DFT results

When Hf₂V₃Mo₂ intermetallic (R3̄m) is calculated with GGA-PBEsol (remark: without LO-TO splitting), the highest Γ-point phonon frequency is 225 1/cm. We ran GGA-PBEsol on cubic NaNbO₃ (remark: without LO-TO splitting) and found that its highest Γ-point phonon frequency is 536 1/cm. We ran GGA-PBEsol on CuGa2SbS2 (I-4m2) (remark: without LO-TO splitting) and found that its highest Γ-point phonon frequency is 317 1/cm. When HfSiO₄ (F4̄3m) is calculated with HSE (remark: without LO-TO splitting), the highest Γ-point phonon frequency is 1091 1/cm. When HfSiO4 (I41/amd) is measured, the highest zone-centre phonon is 1022 cm⁻¹ (powder, Raman spectroscopy). When VRuFeIn (F-43m) is calculated with HSE (remark: without LO-TO splitting), the highest Γ-point phonon frequency is 261 1/cm. We ran MACE-MPA-0 (machine-learned potential) on KBi2NbO6 (R3) (remark: without LO-TO splitting) and found that its highest Γ-point phonon frequency is 641 1/cm. When C10H7Sb3 (P-1) is calculated with r²SCAN+D3(BJ) (remark: without LO-TO splitting), the highest Γ-point phonon frequency is 3174 1/cm. When C₁₀H₄F₃NO₂S (P2₁/c) (P = 6 GPa) is calculated with r²SCAN+D3(BJ) (remark: without LO-TO splitting), the highest Γ-point phonon frequency is 3349 1/cm. We ran PET-OMAD-S (machine-learned potential) on TaTiW₂Si₄C₈ (Cm) (remark: without LO-TO splitting) and found that its highest Γ-point phonon frequency is 791 1/cm. When CuAgAsO₃ (Pc) is calculated with GGA-PBEsol (remark: without LO-TO splitting), the highest Γ-point phonon frequency is 675 1/cm. When the lanthanum tin germanide La₃Sn₄Ge₂ (C2/m) is calculated with GGA-PBEsol (remark: without LO-TO splitting), the highest Γ-point phonon frequency is 178 1/cm. We ran MACE-MPA-0 (machine-learned potential) on the thulium cesium telluride TmCsTe₂ (R3̄m) (remark: without LO-TO splitting) and found that its highest Γ-point phonon frequency is 138 1/cm.